Simulation summary

In experiments on PuS (Fm-3m), the formation enthalpy is -2.2766 eV/atom (298 K).
Q: What does LDA give for PuS (plutonium sulfide) (P63/mmc, no. 194) (wurtzite-type initial configuration) (remark: doubtful: it includes the strain energy of another functional's geometry)?
A: The formation energy from the elements is -1.54 eV/atom.

Q: What does PET-OMat-S (machine-learned potential) give for the Ti-Ru-Fe compound Ti4RuFe3 (I4/mmm, no. 139) (I4/mmm ordering, 50% unlike pairs)?
A: The formation energy from the elements is -0.49 eV/atom.

Task: estimate the PET-OMat-S (machine-learned potential) result for SnTa2Se4 (tin tantalum selenide) (C2/m, no. 12).
Answer: formation energy from the elements -0.66 eV/atom

Q: What does LDA give for FeNiSe (P-3m1) (remark: doubtful: it includes the strain energy of another functional's geometry)?
A: The formation energy from the elements is 0.02 eV/atom.

Q: What does PBEsol give for CaCoF5 (calcium cobalt fluoride) (Immm, no. 71) (remark: doubtful: it relaxed to a cell whose proportions differ from the given one's by over 8%)?
A: The formation energy from the elements is -2.68 eV/atom.

Task: estimate the SevenNet-l3i5 (machine-learned potential) result for Sn2Se3 (tin selenide) (R-3m, no. 166) (remark: doubtful: it includes the strain energy of another functional's geometry).
Answer: formation energy from the elements -0.34 eV/atom

Task: estimate the LAK result for ordered In0.8Ga0.2As (I-4, no. 82) (remark: doubtful: it includes the strain energy of another functional's geometry).
Answer: formation energy from the elements -0.44 eV/atom

When Pt3Zr (P63/mmc) is measured, the formation enthalpy is -552 kJ/mol (298 K).
Task: estimate the RPA@r2SCAN result for L12 Pt3Zr (Pm-3m, no. 221).
Answer: formation energy from the elements -1.09 eV/atom

Task: estimate the r²SCAN result for the La-Pd-Au-Ag compound La2PdAuAg4 (P1, no. 1) (P1 ordering, 67% unlike pairs).
Answer: formation energy from the elements -0.40 eV/atom

Q: What does PBEsol give for the Zr-Pt compound ZrPt7 (Fm-3m, no. 225)?
A: The formation energy from the elements is -0.50 eV/atom.

Q: What does PBEsol give for Ga2TeS (P4/mmm)?
A: The formation energy from the elements is -0.26 eV/atom.

In the lab, Cs2SiF6 (Fm-3m) shows a formation enthalpy of -2801 kJ/mol, or -3.226 eV/atom (298 K).
Q: What does LDA give for Cs2SiF6 (Fm-3m, no. 225) (remark: doubtful: it includes the strain energy of another functional's geometry)?
A: The formation energy from the elements is -3.46 eV/atom.

Task: estimate the PBEsol result for KGdTe4 (potassium gadolinium telluride) (P4/nbm, no. 125).
Answer: formation energy from the elements -0.94 eV/atom

Measurements on MgSb2O6 (P42/mnm) find a formation enthalpy of -1733 kJ/mol, or -1.996 eV per atom (at 298 K, from the Gibbs energy and entropy).
Task: estimate the RPA@r2SCAN result for MgSb2O6 (P-31m).
Answer: formation energy from the elements -1.91 eV/atom

Q: What does HSE06 give for Pt12AlSi3 (platinum aluminum silicide) (P4/mmm, no. 123)?
A: The formation energy from the elements is -0.57 eV/atom.

Q: What does HSE06 give for Ca6Ga2O (calcium gallium oxide) (Fm-3m, no. 225)?
A: The formation energy from the elements is -0.80 eV/atom.

Task: estimate the PET-MAD-S 1.6 (machine-learned potential) result for Pb2SnZnTe4 (lead tin zinc telluride) (P4/mmm, no. 123).
Answer: formation energy from the elements -0.33 eV/atom

Task: estimate the PET-OMAD-S (machine-learned potential) result for Au3InSb2 (gold indium antimonide) (Cmcm, no. 63).
Answer: formation energy from the elements -0.10 eV/atom

Task: estimate the HSE06 result for the La-Ga compound La5Ga4 (C2/m, no. 12) (remark: doubtful: it includes the strain energy of another functional's geometry).
Answer: formation energy from the elements -0.61 eV/atom

Task: estimate the revTPSS result for CoAsS (Pmn21) (remark: doubtful: it includes the strain energy of another functional's geometry).
Answer: formation energy from the elements -0.46 eV/atom

Task: estimate the MS2 result for the Mg-Y-In compound Mg2Y3In (P-3m1, no. 164) (remark: doubtful: it includes the strain energy of another functional's geometry).
Answer: formation energy from the elements -0.32 eV/atom

Q: What does rVV10 give for IrSi4O10 (P4/ncc, no. 130)?
A: The formation energy from the elements is -2.32 eV/atom.

Q: What does HSE06 give for ZnPtF6 (zinc platinum fluoride) (R-3, no. 148)?
A: The formation energy from the elements is -1.87 eV/atom.

When AuCl3 (P21/c) is measured, the formation enthalpy is -118 kJ/mol (monoclinic, 298.15 K).
Task: estimate the PBEsol+D3 result for AuCl3 (gold chloride) (P21/c, no. 14) (remark: doubtful: it includes the strain energy of another functional's geometry).
Answer: formation energy from the elements -0.30 eV/atom

Task: estimate the r²SCAN result for the Sc-W-Cr compound ScWCr (Imma, no. 74) (remark: doubtful: it includes the strain energy of another functional's geometry).
Answer: formation energy from the elements 0.24 eV/atom

Task: estimate the SevenNet-l3i5 (machine-learned potential) result for the In-Co-Sn compound In2CoSn (P63/mmc, no. 194).
Answer: formation energy from the elements 0.13 eV/atom

Task: estimate the PBEsol result for ZnRh2Se4 (zinc rhodium selenide) (C2/m, no. 12).
Answer: formation energy from the elements -0.41 eV/atom

Q: What does PBEsol give for TaNb4MoC3 (Cm)?
A: The formation energy from the elements is -0.52 eV/atom.

Q: What does rMS-RPBEl give for MgTi3Ir4 (R-3m) (remark: doubtful: it includes the strain energy of another functional's geometry)?
A: The formation energy from the elements is -0.77 eV/atom.

Q: What does r²SCAN give for Sn3In2Se3Te3 (C2/m)?
A: The formation energy from the elements is -0.35 eV/atom.

Task: estimate the OFR2 result for the Nb-Mn-Pt compound Nb2MnPt9 (P4/mmm, no. 123) (remark: doubtful: it includes the strain energy of another functional's geometry).
Answer: formation energy from the elements -0.58 eV/atom

Q: What does PBEsol give for RhCu5 (R32)?
A: The formation energy from the elements is 0.04 eV/atom.